First-principles data

| compound | space group | case | method | remark | result | experiment |
|---|---|---|---|---|---|---|
| Cu2InGaTe4(102) surface | I-4 | - | r2SCAN | - | surface energy 0.39 J/m2 | - |
| Pt2Sn3(10-10) surface | P63/mmc | - | r2SCAN | - | adsorption energy of CO by r2SCAN -0.91 eV | - |
| Sc5AsSe5 | C2/m | - | r2SCAN+rVV10 | - | formation energy -1.91 eV/atom | - |
| Sr3MgSe4 | P4/mmm | - | G0W0 from r2SCAN (with r2SCAN's spin-orbit coupling added) | - | computed least direct gap by G0W0 with spin-orbit coupling 3.46 eV; computed excess of the least direct gap over the band gap by G0W0 with spin-orbit coupling 0.00 eV | - |
| Cu16GaB15Se32(101) surface | I-4 | - | r2SCAN | - | surface energy 0.45 J/m2 | - |
| Ta2NiAs(100) surface | P21/m | without spin polarization | r2SCAN | - | work function 4.37 eV | - |
| Mg8Sn(331) surface | Cmcm | - | r2SCAN | - | work function 3.77 eV | - |
| Sr2NiO3F | I4mm | - | r2SCAN | the magnetic order is undecided | net magnetic moment 0.14 μB/atom | - |
| Mg2ScTaO6 | R3 | - | r2SCAN | - | shear modulus 95 GPa; Young's modulus 240 GPa | - |
| NdVO3 | Pnma | - | r2SCAN | 4f moments left out | largest atomic moment 1.46 μB; magnetisation 0.00 T; lead of parallel spins over the best other order -35 meV per magnetic atom | - |
| CaCoAsH | P4/nmm | - | r2SCAN | - | volume 14.8 Å³/atom | - |
| LaTmO3 | Pnma | - | r2SCAN | without LO-TO splitting | highest zone-center phonon frequency 633 cm-1 | - |
| LaMoN3 | C2/c | - | r2SCAN | - | formation energy -1.10 eV/atom | - |
| rhombohedral Bi2Te3 | R-3m | - | r2SCAN+rVV10 | - | volume 35.1 Å³/atom | volume = 33.95 Å³/atom (diffraction) |
| Sc5TlGa2 | I4/mcm | (112) surface | r2SCAN | - | surface energy 1.32 J/m2 | - |
| Ag3SnTe3(11-20) surface | R-3 | - | r2SCAN+rVV10 | - | surface energy 0.41 J/m2 | - |